DFT results

27R-SiC (R3m) was studied in PBEsol, where its calculated smallest direct gap equals 3.087 eV. Experiment gives SiC (3C, F-43m) a smallest direct gap of 6.0 eV (298 K).
Within GW (G0W0@PBE), the strontium cadmium fluoride SrCd₃F₈ (Pm3̄m) is found to have a calculated smallest direct gap of 6.186 eV.
TiSi₅C₆ (P3m1) was studied in PBEsol, where its calculated smallest direct gap equals 1.451 eV.
B1 LiCl was studied in GW (G0W0@PBE), where its calculated smallest direct gap equals 8.973 eV. Experimentally, it has a band gap of 9.4 eV (NaCl structure).
Ga2AsSb (Pmm2) was studied in HSEsol, where its calculated smallest direct gap equals 0.637 eV. Experiment gives GaAs0.5Sb0.5 (alloy, F-43m) a band gap of 0.81 eV.
the sodium bismuth sulfide NaBiS₂ (R3̄m) (at 1.5 GPa) was studied in PBE0, where its calculated smallest direct gap equals 2.905 eV. As measured, NaBiS2 (alloy, Fm-3m) has a band gap of 1.4 eV (nanostructure, optical absorption).
Within PBE0, Zr3N4 (I-43d) is found to have a calculated smallest direct gap of 3.440 eV. Experiment gives Zr3N4 (cubic Th3P4 type, I-43d) a band gap of 1.6 eV (direct; spectroscopy combined with theory, soft X-ray spectroscopy).
Within HSE06@PBE, NaLiNb2O6 (R3) (+3% uniaxial strain along [0001]) is found to have a calculated smallest direct gap of 5.233 eV.
ordered WS₀.₅Se₁.₅ (C2/m) (+3% biaxial strain in the (100) plane) was studied in PBE+D3(BJ), where its calculated smallest direct gap equals 1.299 eV.
Within MS2, a sheet of PtSe2 is found to have a calculated smallest direct gap of 1.790 eV.
A 2D sheet of GeSSe (-0.8% biaxial strain in its plane) was studied in HSE06 (remark: doubtful: the step to a band edge, which was taken from another method's bands, may not hold here), where its calculated smallest direct gap equals 1.434 eV.
BaSrF4 (P4/nmm) was studied in WC, where its calculated smallest direct gap equals 6.942 eV.
ordered Mg₀.₅Zn₀.₅O (P3m1) was studied in HSE06@PBE, where its calculated smallest direct gap equals 3.591 eV. Measurements on Mg0.5Zn0.5O (alloy, P63mc) find a band gap of 4.5 eV (film).
Within PBEsol, the niobium iron antimonide NbFeSb (F4̄3m) is found to have a calculated smallest direct gap of 1.220 eV.
ordered Sn₀.₅Si₀.₅C (P6̄m2) (on the lattice of GeSiC2) was studied in r2SCAN, where its calculated smallest direct gap equals 1.215 eV.
Within HSE06@PBE, PbBeS2 (P3m1) is found to have a calculated smallest direct gap of 1.750 eV.
Ge4SSe3 (Pm) (+1% biaxial strain in the (001) plane) was studied in HSE06@PBE, where its calculated smallest direct gap equals 1.615 eV.
A 2D sheet of GeSe (+6% biaxial strain in its plane) was studied in HSE06@PBE, where its calculated smallest direct gap equals 2.021 eV.
Within GFN1-xTB (tight binding), SnSi₅C₆ (P3m1) (-2% uniaxial strain along [0001]) is found to have a calculated smallest direct gap of 2.615 eV.
A 2D sheet of ordered GeS₀.₅Se₀.₅ (+1% biaxial strain in its plane) was studied in HSE06@PBE, where its calculated smallest direct gap equals 2.209 eV.
Cd2Ta2O7 (Fd-3m) (+3% biaxial strain in the (001) plane, other dimensions held) was studied in HSE06@PBE, where its calculated smallest direct gap equals 3.689 eV.
Cd₃SeTe₂ (P3m1) (P3m1 order with 17% unlike pairs) was studied in PW91, where its calculated smallest direct gap equals 0.357 eV.
rhombohedral GeTe was studied in rev-vdW-DF2, where its calculated smallest direct gap equals 0.702 eV.
pyrite-type CdS₂ was studied in HSE06@PBE, where its calculated smallest direct gap equals 2.436 eV.
HfSnO4 (P-4m2) was studied in mBJ, where its calculated smallest direct gap equals 3.532 eV.
CdBiS₂Cl (Pnma) (-3% biaxial strain in the (100) plane, other dimensions held) was studied in HSE06@PBE, where its calculated smallest direct gap equals 3.075 eV.
Within PBEsol, the indium gallium aluminum sulfide In₂GaAlS₆ (P6̄m2) (at 1.5 GPa) is found to have a calculated smallest direct gap of 0.479 eV.
Within MS2, Cu₂GaBS₄ (I4̄) is found to have a calculated smallest direct gap of 2.132 eV.
cubic K2SnBr6 (Fm-3m) was studied in HSE06@PBE, where its calculated smallest direct gap equals 2.124 eV.
Within PBEsol0, BaGaBO₃F₂ (P6̄2c) is found to have a calculated smallest direct gap of 8.108 eV.
Within rev-vdW-DF2, ordered In₀.₅Ga₀.₅Se (R3m) (+3.6% uniaxial strain along [11-20]) (remark: doubtful: the gap is so narrow that the bands may be crossed or inverted) is found to have a calculated smallest direct gap of 0.107 eV.
HCoO2 (Pnnm) was studied in LDA, where its calculated smallest direct gap equals 0.686 eV.